First-principles data

monoclinic Ta₆W [C2/m, #12] (under biaxial strain of +4.5% in the (010) plane) was studied in SevenNet-l3i5 (machine-learned potential), where its ΔE vs. the undeformed cell equals 34.22 meV per atom and its avg. in-plane stress (+ = tension) equals 6.298 GPa.
rhombohedral HfO₁₄Ti₃Y₄ [R3̄m, #166] was studied in GGA-PBEsol, where its calculated Eg equals 2.94 eV.
Within r2SCAN meta-GGA, rhombohedral Ga₂O₆Sr₃ [R3̄c, #167] is found to have a conduction-band effective mass of 0.47 m₀.
monoclinic PtSnTe₆Ti [Cm, #8] was studied in rev-vdW-DF2, where its density of states N(E) averaged over approximately EF ± 0.2 eV equals 0.424 states/eV per atom.
tetragonal ordered InP₀.₅Sb₀.₅ [P4̄m2, #115] (under 1.5 GPa pressure) was studied in HSEsol (remark: doubtful), where its density of states N(E) averaged over approximately EF ± 0.2 eV equals 0.338 states/eV per atom.
hexagonal AsHInNa [P6₃mc, #186] was studied in r2SCAN meta-GGA, where its lowest optical-branch frequency at the BZ center (negative for an imaginary mode) equals 41.83 cm-1.
stannite Cu₂GeHgS₄ [I4̄2m, #121] (+1% [100] uniaxial strain) was studied in HSE06 hybrid DFT, where its calculated minimum direct band gap equals 1.146 eV, its ΔE vs. the undeformed cell equals 0.328 meV per atom and its applied uniaxial stress (σ > 0 for tension) equals 0.526 GPa. Experiment gives unstrained Cu2GeHgS4 (high-temperature orthorhombic, Pmn21) a band gap of 1.6 eV.
hexagonal Pt₂SnU [P6₃/mmc, #194] (+2.4% (0001) biaxial strain, out-of-plane dimension fixed) was studied in BEEF-vdW (remark: doubtful), where its ΔE vs. the undeformed cell equals 17.51 meV per atom and its avg. in-plane stress (+ = tension) equals 4.867 GPa.
tetragonal As₂OYb₄ [I4/mmm, #139] was studied in vdW-DF2, where its E_f equals -1.89 eV/atom.
Within HSE06 hybrid DFT, SrMnNiSi2 [C2] is found to have a density of states N(E) averaged over approximately EF ± 0.4 eV of 0.383 states/eV per atom, a spin polarisation in the vicinity of the Fermi level of 9.35 % and a maximum spin magnetic moment on a single atom of 3.564 μ_B.
tetragonal ZnSe (zinc selenide) [I4/m, #87] was studied in WC, where its volume equals 27.6 A^3/atom. Measurements on ZnSe (F-43m) find a volume of 22.76 Å³/atom (diffraction).
Within PBEsol+DMFT, tetragonal Fe₂TiZn [P4/mmm, #123] (constrained to the TiFe₂Cd lattice) is found to have a highest long-lived on-site d-electron moment in the paramagnetic (PM) phase of 1.482 μ_B, a largest unscreened (instantaneous) d-shell local moment of 2.208 μ_B and a quasi-particle mass in units of the bare band mass of 2.890.
Within GGA-PBEsol, orthorhombic Br₃ClGeTl₂ [Immm, #71] is found to have a mh* (harmonic average over directions) of 0.118 m₀ and a median optical transition energy of 4.487 eV.
trigonal CoIr₂PdSi₂ [P3m1, #156] (-3% (0001) biaxial strain, out-of-plane dimension fixed) was studied in GGA-PBEsol, where its net magnetic moment μ equals 0.10 μB/atom.
Within DFT-LDA, FeSi-type chromium monogermanide (-0.75% [111] uniaxial strain) is found to have a net magnetic moment μ of 0.40 μB/atom.
rhombohedral PSe₂ [R3̄m, #166] was studied in OFR2, where its density of states N(E) averaged over approximately EF ± 0.2 eV equals 0.458 states/eV per atom.
Within HSE06 hybrid DFT, trigonal Al₃As₈Ga₃In₂ [P3m1, #156] (ordered, space group P3m1, 0% unlike pairs) is found to have a density of 4.803 g/cm^3, a nearest-neighbor distance averaged over all atoms of 2.480 Å, a lattice parameter a of 4.076 Å and a c-axis lattice parameter of 26.89 Å.
Within r2SCAN meta-GGA, rhombohedral Ag₃Co₄ [R3̄m, #166] is found to have a net magnetic moment μ of 1.06 μB/atom.
monoclinic Cd₃MgSe₆Zn₂ [Cm, #8] (under biaxial strain of -1.5% in the (001) plane) was studied in sX-LDA, where its calculated minimum direct band gap equals 1.690 eV.
CrCo2Sn [Fm-3m] was studied in r2SCAN meta-GGA (remark: without LO-TO splitting), where its maximum zone-center phonon frequency (no LO-TO splitting) equals 245 cm-1.
Ni5Al [Pmmn] was studied in GGA-PBEsol, where its lowest optical-branch frequency at the BZ center (negative for an imaginary mode) equals 96.17 cm-1.
orthorhombic LaN₂OTa [Fmmm, #69] (under biaxial strain of +1.5% in the (001) plane) was studied in PBE0, where its calculated Eg equals 2.18 eV. As measured, unstrained LaN2OTa (alloy, C2/m) has a band gap of 1.9 eV (optical measurement).
Within HSE06 hybrid DFT, tetragonal Bi₂NiSc [P4/nmm, #129] is found to have a density of states N(E) averaged over approximately EF ± 0.2 eV of 0.404 states/eV per atom.
Within LAK, tetragonal Ir₃MoPt₄ [I4/mmm, #139] (constrained to the MoCo₃Pt₄ lattice) is found to have a density of states N(E) averaged over approximately EF ± 0.2 eV of 1.069 states/eV per atom.